Computed values

Q: What does DD-r²SCANH give for InAl$_3$P$_3$As (space group P1)?
A: The calculated widest band gap in the vicinity of the Fermi level is 2.408 eV and the calculated E$_{gap}$ (HOMO-LUMO) is 2.408 eV.

Q: What does PBEsol0 give for Pb$_2$HfTiO$_6$ (space group Cm)?
A: The calculated widest band gap in the vicinity of the Fermi level is 4.437 eV and the calculated E$_{gap}$ (HOMO-LUMO) is 4.437 eV.

Task: estimate the PBEsol result for the Ag$_{i}^{0}$ defect in Ag$_5$PS$_4$Cl$_2$ (space group Cm) (36-atom cell).
Answer: calculated widest band gap in the vicinity of the Fermi level 0.989 eV and calculated E$_{gap}$ (HOMO-LUMO) 0.000 eV
Experiment gives undoped Ag5PS4Cl2 (Amm2) an optical gap of 2.71 eV (at room temperature, by diffuse reflectance).

Q: What does HSE06 give for the In$_{Ni}$ defect (site 2 of 2) in kagome-staircase Ni$_3$V$_2$O$_8$ (1 in 6)?
A: The calculated widest band gap in the vicinity of the Fermi level is 2.560 eV, the calculated E$_{gap}$ (HOMO-LUMO) is 0.175 eV, the net spin magnetization integrated over the cell is 9 μB and the largest atomic spin magnetic moment is 1.713 μB.
When undoped Ni3V2O8 (Kagome staircase, Cmce) is measured, the band gap is 2.29 eV (single crystal, 300 K, optical absorption).

Q: What does DD-PBE0 give for the Mn$_{Nb}$ defect in NbVO$_5$ (space group Pnma) (1 in 4)?
A: The calculated widest band gap in the vicinity of the Fermi level is 1.687 eV, the calculated E$_{gap}$ (HOMO-LUMO) is 1.321 eV, the net spin magnetization integrated over the cell is 2 μB and the largest atomic spin magnetic moment is 2.522 μB.

Q: What does DD-RSH-CAM give for Ge$_3$Si$_2$C$_3$ (space group Fmm2)?
A: The calculated widest band gap in the vicinity of the Fermi level is 0.820 eV and the calculated E$_{gap}$ (HOMO-LUMO) is 0.820 eV.

Q: What does DSH+SOC give for the O$_{S}$ defect (site 1 of 2) in bowieite (Rh$_2$S$_3$) (1 in 24)?
A: The calculated widest band gap in the vicinity of the Fermi level is 0.959 eV and the calculated E$_{gap}$ (HOMO-LUMO) is 0.959 eV.
When undoped Rh2S3 (Pbcn) is measured, the band gap is 0.8 eV (300 K, thermal activation).

Task: estimate the HSE06 result for the Li$_{i}^{0}$ defect in Cs$_3$KAu$_2$P$_2$ (space group Pm) (32-atom cell).
Answer: calculated widest band gap in the vicinity of the Fermi level 1.410 eV and calculated E$_{gap}$ (HOMO-LUMO) 0.000 eV